With SevenNet-0 (machine-learned potential), we obtain for monoclinic K<sub>2</sub>PbGeO<sub>4</sub> in C2 a formation energy of -1.6 eV atom⁻¹.

With SCAN, we obtain for TaC in P63/mmc a N(E) within ~0.2 eV of E<sub>F</sub> of 0.393 states/eV per atom.

With DFT (LDA), we obtain for InN in F-43m a cell volume per atom of 15 Å³/atom. When InN (P63mc) is measured, the volume is 15.39 Å³/atom (diffraction).

With DFT-PBEsol, we obtain for tetragonal strontium gallium tantalate in I4/m (-3% uniaxial deformation along [001], cell otherwise fixed) a lowest optical phonon frequency at Γ (imaginary shown as negative) of -77.80 1/cm, a mean electronic dielectric constant ε<sub>∞</sub> of 4.534, a polarization-averaged long-wavelength refractive index of 2.129 and a birefringence n<sub>∥</sub> − n<sub>⊥</sub> relative to the optic axis of 0.009.

With DFT-PBEsol, we obtain for cubic Ni<sub>2</sub>AuSb in Fm-3m a N(E) within ~0.2 eV of E<sub>F</sub> of 0.605 states/eV per atom and a ⟨v<sub>F</sub>⟩ of 5.332 10⁵ m/s.

Calculations on diamond cubic elemental silicon with DFT (LDA) yield a calculated energy band gap of 0.5 eV. In the lab, it shows a band gap of 1.1 eV (diamond structure, 0 K).

Calculations on a sheet of WTiTe4 with PET-MAD-S 1.6 (machine-learned potential) yield a formation energy of -0.4 eV atom⁻¹.

With PET-OMat-S (machine-learned potential), we obtain for Cr4ZrMo3N8 in Cm (-1.2% uniaxial strain along [010]) a strain-induced change in total energy of 1.503 meV per atom and a longitudinal stress in uniaxial tension (+) or compression (−) of -4.193 GPa.

With HSE06@PBE, we obtain for rhombohedral LaYAl<sub>2</sub>O<sub>6</sub> in R32 ((0001) in-plane biaxial strain of +1.6%, no out-of-plane cell relaxation) a calculated energy band gap of 6.7 eV.

With DFT-PBE, we obtain for trigonal ScGa<sub>2</sub>N<sub>3</sub> in P3m1 a D<sub>calc</sub> of 4.924 g/cm3, a mean NN distance of 2.000 Å, a unit-cell parameter a of 3.311 Å, a c-axis lattice parameter of 16.09 Å and a mean distance between the scandium site and the 4 closest atoms of 2.070 Å.

With WC, we obtain for cubic tricobalt tetraoxide (remark: doubtful: the run may have ended in a false, metastable or unconverged electronic or spin state) a magnetization M of 0.4 Bohr magnetons per atom.

With PBE0@PBE, we obtain for an isolated sheet of PbSnO<sub>2</sub> (in-plane strain: +1%, biaxial) a calculated energy band gap of 4.0 eV.

With rev-vdW-DF2, we obtain for α-mercury(I) molybdate (uniaxially strained by +1.6% along [001]) a harmonic average of the effective mass of holes over crystal directions of 0.559 mₑ, a strain-induced change in total energy of 0.704 meV per atom and a longitudinal stress in uniaxial tension (+) or compression (−) of 0.964 GPa.

Calculations on beta-gallium(II) selenide (biaxially strained by +1.6% in the (0001) plane) with PET-MAD-S 1.6+D3(BJ) (machine-learned potential) yield a cell volume per atom of 25 Å³/atom. Measurements on unstrained GaSe (P63/mmc) find a volume of 24.13 Å³/atom (diffraction).

Calculations on trigonal ordered W<sub>0.25</sub>Mo<sub>0.75</sub>S<sub>1.5</sub>Se<sub>0.5</sub> in P3m1 with PBE+D3(BJ) yield a unit-cell parameter a of 3.180 Å, a c-axis lattice parameter of 24.46 Å, a D<sub>calc</sub> of 6.371 g/cm3, a mean NN distance of 2.424 Å, a shortest S–neighbor distance in the first coordination shell of 2.398 Å and a longest S–neighbour distance in the first coordination sphere of 2.407 Å.

With GFN1-xTB (tight binding), we obtain for Al3P2As in P3m1 a G<sub>H</sub> of 34.53 GPa, a VRH-averaged elastic modulus E of 88.83 GPa, an elastic stiffness constant C<sub>11</sub> of 123.6 GPa, an elastic stiffness constant C<sub>12</sub> of 46.45 GPa, an elastic stiffness constant C<sub>13</sub> of 38.03 GPa and an elastic stiffness constant C<sub>33</sub> of 131.4 GPa.